Calculated properties

According to rSCAN, MgZn3S2Se2 [Pm] has a theoretical minimum direct band gap of 2.313 eV.
At the r2SCAN level, Sr₂Ni₂Si₅Ge [Amm2, no. 38] (at 4 gigapascals) shows a unit cell dimension a of 5.843 angstrom, a b-axis length of 5.853 angstrom, a c lattice constant of 9.749 angstrom, a theoretical density of 5.037 g/cm3, an average nearest-neighbor distance ⟨d_NN⟩ of 2.459 angstrom and a shortest Si nearest-neighbour distance of 2.288 angstrom.
According to PBEsol, LiRuF6 [P312] (+3% biaxial strain in the (11-20) plane) has a frequency of the lowest Γ-point optical mode (negative values denote imaginary frequencies) of 104.1 1/cm.
According to r2SCAN, Sn2TaNbO7 [Cm] has a shortest Sn nearest-neighbour distance of 2.173 angstrom.
According to r²SCAN0, Ca₄ZnSe₅ (calcium zinc selenide) [I-4m2, no. 119] has a theoretical minimum direct band gap of 3.945 eV.
According to r2SCAN, LiNbSeO₆ [R3, no. 146] (remark: doubtful: two programs disagree under PBEsol) has a hole conductivity effective mass (directional harmonic mean) of 2.481 m_e.
At the HSE06 level, AgBiSBr₂ [Cmcm, no. 63] (using the AgBiSCl₂ cell parameters) shows a theoretical bandgap of 1.45 eV.
According to SCAN+rVV10, Ga₃AlAs₂Sb₂ [Pmm2, no. 25] has an average volume per atom of 25.6 Å3/atom.
At the r2SCAN level, PbGeO₄ [Pnc2, no. 30] shows an average volume per atom of 11.4 Å3/atom.
According to r²SCAN+SOC, CaZrNb2B8 [Immm] has an electronic density of states near the Fermi level (within about 0.4 eV) of 0.154 states/eV per atom.
At the LDA level, Ba3Ca [P4/mmm] (on the lattice of Ba3Sr) shows a Fermi-surface average of v_F of 2.240 10⁵ m/s.
According to optPBE-vdW, Dy₂CuAu intermetallic [Fm-3m, no. 225] has an average volume per atom of 23.0 Å3/atom.
At the SevenNet-l3i5 (machine-learned potential) level, KZn₂BO₃Cl₂ [R32, no. 155] (+1.5% equibiaxial strain in (0001), other strain components zero) (remark: without LO-TO splitting) shows a highest optical phonon frequency at Γ of 1182 1/cm.
At the PBEsol level, MgY2ScN [P4/mmm] shows a stiffness matrix element C33 of 156.8 GPa, a stiffness matrix element C44 of 64.64 GPa, a ħω_p (directional average) of 2.784 eV, an in-plane Drude plasma frequency of 2.887 eV, a bare c-axis plasma frequency ω_p,c of 2.566 eV and a ρ × λ (directional average) of 19.44 10⁻¹⁶ Ω m².
According to HSE06, Sr₂SiO₄ [Fddd, no. 70] has an average volume per atom of 15.1 Å3/atom.
According to HSE06, Si₃C [P3m1, no. 156] (at 6 gigapascals) has an electronic density of states near the Fermi level (within about 0.4 eV) of 0.149 states/eV per atom.
According to r²SCAN+rVV10, CsCl-type MnRh (+1.6% isotropic strain within the (110) plane) has an average volume per atom of 14.0 Å3/atom. When unstrained MnRh (Pm-3m) is measured, the volume is 14.20 Å³/atom (diffraction).
At the SG4 level, Cd₄ZnSe₂Te₃ [R3m, no. 160] shows a formation energy per atom of -0.38 eV per atom.
At the PBEsol on HSE06 bands+SOC level, half-Heusler TaPtGa (under uniaxial strain of +2% in the [110] direction) shows a directionally averaged hole mobility at 300 K of 277.6 cm2/V·s, a 300 K mobility of holes in the loading direction of 395.6 cm2/V·s and a mean hole mobility transverse to the applied stress at 300 K of 218.6 cm2/V·s.
At the r2SCAN level, Cd₄MgSeTe₄ [R3m, no. 160] shows a frequency of the lowest Γ-point optical mode (negative values denote imaginary frequencies) of 21.60 1/cm, a Tr(κ_L)/3 at 300 K of 4.387 W m-1 K-1, a κ_L perpendicular to c at 300 K of 4.720 W m-1 K-1 and an average lattice thermal conductivity of the isotopically pure crystal at 300 K of 4.465 W m-1 K-1.
At the PBEsol level, Zr₃IrRhNiAl₃ [P-6, no. 174] (remark: without LO-TO splitting) shows a highest optical phonon frequency at Γ of 316 1/cm.
At the PBEsol+SOC level, Ti₂FeIr₂PtAl₂ [P-4m2, no. 115] shows a total magnetic moment per atom of 0.05 Bohr magnetons per atom.
According to PBEsol, MnCo2Al [Fm-3m] (+1.6% biaxial strain in the (001) plane, other dimensions held) (remark: without LO-TO splitting) has a highest optical phonon frequency at Γ of 343 1/cm.
At the LDA level, Mg₃CdO₂S₂ [C2, no. 5] shows an average volume per atom of 16.8 Å3/atom.
According to HSE06, Ga₄AlAsBi₄ [R3m, no. 160] has an electronic density of states near the Fermi level (within about 0.2 eV) of 0.040 states/eV per atom.
According to LDA, LaPdGa₆ intermetallic [P4/mmm, no. 123] (remark: doubtful: it includes the strain energy of another functional's geometry) has a formation energy per atom of -0.57 eV per atom.
According to r2SCAN, Ag₂Ga₂GeO₆ [C2/m, no. 12] (at 3 gigapascals) has a frequency of the lowest Γ-point optical mode (negative values denote imaginary frequencies) of 59.62 1/cm.
According to PBEsol, BiSbGeO₅ [Cm, no. 8] (under uniaxial strain of +0.8% in the [001] direction) has an average volume per atom of 14.4 Å3/atom.
At the r2SCAN level, CdZn₃S₄ (cadmium zinc sulfide) [R3m, no. 160] (at 1.5 gigapascals) shows a low-frequency dielectric constant of 8.5.
At the PBEsol level, PtZn₂Ga intermetallic [P6₃/mmc, no. 194] (remark: without LO-TO splitting) shows a highest optical phonon frequency at Γ of 243 1/cm.
According to PBEsol, K2RuZnC6N6 [Fm-3m] has a hole conductivity effective mass (directional harmonic mean) of 1.757 m_e.
At the r2SCAN level, Ga₂AlP₂As [Cm, no. 8] (under uniaxial strain of +0.8% in the [100] direction) shows a maximum distance from Al to its first-shell neighbors of 2.429 angstrom and a mean transverse strain ε_trans of -0.180 %.